{"compound": "WMoS4", "space_group": "P-6m2", "system": "-2% uniaxial strain along [1-100]", "method": "PBE0@PBE", "theoretical band gap [eV]": 1.97, "measured": "unstrained WMoS4 (alloy, P63/mmc): band gap 1.4 eV (photoluminescence at ambient conditions)"}
{"compound": "Cs2HgCl4", "space_group": "P21", "system": "-0.8% biaxial strain in the (010) plane", "method": "DFT (PBEsol)", "theoretical band gap [eV]": 2.96}
{"compound": "cesium lanthanum chloride (CsLaCl4)", "space_group": "R-3m", "system": "at 3 GPa", "method": "WC", "theoretical band gap [eV]": 4.31}
{"compound": "ordered MoS1.5Se0.5", "space_group": "C2/m", "method": "GFN1-xTB (tight binding)", "theoretical band gap [eV]": 1.52, "measured": "MoS1.5Se0.5 (alloy, P63/mmc): optical gap 1.79 eV (1 layer, photoluminescence)"}
{"compound": "MgHg5S3Se3", "space_group": "P3m1", "method": "revPBE", "theoretical band gap [eV]": 0.00}
{"compound": "KCu2NbSe4", "space_group": "Ama2", "method": "PBEsol0", "theoretical band gap [eV]": 3.00}
{"compound": "PbGeSi4N8", "space_group": "Pm", "method": "HSEsol", "theoretical band gap [eV]": 2.81}
{"compound": "niobium titanium tantalum silicide (NbTi2TaSi4)", "space_group": "Pmmm", "system": "at 16 GPa", "method": "DFT-LDA", "theoretical band gap [eV]": 0.00}
{"compound": "beryllium", "space_group": "P6_3/mmc", "system": "+0.8% biaxial strain in the (0001) plane", "method": "AM05", "theoretical band gap [eV]": 0.00, "measured": "unstrained Be (P63/mmc): band gap 0 eV (a metal, no gap)"}
{"compound": "SnWO5", "space_group": "I4mm", "system": "at 3 GPa", "method": "B3LYP", "theoretical band gap [eV]": 3.86}
{"compound": "scandium orthoniobate", "space_group": "Cmmm", "system": "on the lattice of YNbO4", "method": "r2SCAN meta-GGA", "theoretical band gap [eV]": 2.42, "measured": "unstrained ScNbO4 (monoclinic wolframite-type, P2/c): band gap 4.8 eV (powder, UV-vis diffuse reflectance)"}
{"compound": "Hf2W intermetallic", "space_group": "Cmmm", "method": "WC", "theoretical band gap [eV]": 0.00}